First-principles data

crystal & space group & case & observed & method & volume [Å³ per atom] \\
\hline
WPdCo & Cmcm & - & - & DFT (r2SCAN) & 13.3 \\
Cd5S4Te & R3m & - & - & DFT (PBEsol) & 26.4 \\
In2GaP2As & I-4m2 & - & - & DFT (r2SCAN) & 24.7 \\
La2Ni4AsPN2 & Amm2 & - & - & DFT (PBEsol) & 13.8 \\
RbCsPtF6 & P312 & - & - & DFT (r2SCAN) & 22.0 \\
CdZn4S4Se & Imm2 & - & - & DFT (r2SCAN) & 21.3 \\
BeCd2Zn2Se5 & Imm2 & - & - & DFT (r2SCAN) & 23.8 \\
B7N4P3 & I-4m2 & at 4.5 GPa & - & PET-OMAD-S (machine-learned potential) & 7.9 \\
indium phosphate & F-43m & - & InPO4 (Cmcm): volume = 11.75 Å³/atom (diffraction) & MS-PBEl & 22.8 \\
pyrochlore Sc2Si2O7 & Fd-3m & at 4 GPa & Sc2Si2O7 (C2/m) at ambient pressure: volume = 11.47 Å³/atom (diffraction) & rigid-ion Morse (force field) & 9.5 \\
CaF2 & Fm-3m & -2% uniaxial strain along [110] & unstrained CaF2 (Fm-3m): volume = 13.50 Å³/atom (100 K, diffraction) & SevenNet-l3i5 (machine-learned potential) & 13.9 \\
Nb2CSb & R-3m & - & - & PET-OMat-S (machine-learned potential) & 16.3 \\